DFT results

Compound, Space group, System, Functional, Remark, Result, expt.
Rb2SnGeSbBi, No. 8, -, DFT-r2SCAN, -, volume 37.7 Å³/atom, -
ordered Sn0.4Ge0.2Si0.4, No. 166, -, PET-MAD-S 1.6 (machine-learned potential), without LO-TO splitting, highest zone-center phonon frequency 414 cm-1, -
CsCl-type CsI, No. 221, -, DFT (LDA), -, shear modulus (Hill average) 10.19 GPa; Young's modulus (Hill average) 25.51 GPa; elastic constant C11 29.86 GPa; elastic constant C12 10.76 GPa; elastic constant C44 10.64 GPa, "shear modulus = 7.3 GPa (CsCl type), Young's modulus = 18 GPa (cubic, polycrystal, 293 K), C11 = 24.46 GPa (CsCl type, single crystal, 298 K, adiabatic), C12 = 6.61 GPa (CsCl type, single crystal, 298 K, adiabatic), C44 = 6.29 GPa (CsCl type, single crystal, 298 K, adiabatic)"
stannite-type Cu2ZnGeSe4, -, -2% (001) biaxial strain, DFT-r2SCAN, doubtful: the gap is so narrow that the bands may be crossed or inverted, theoretical smallest direct gap 0.136 eV, "unstrained Cu2ZnGeSe4 (I-4): band gap = 1.38 eV (powder, diffuse reflectance)"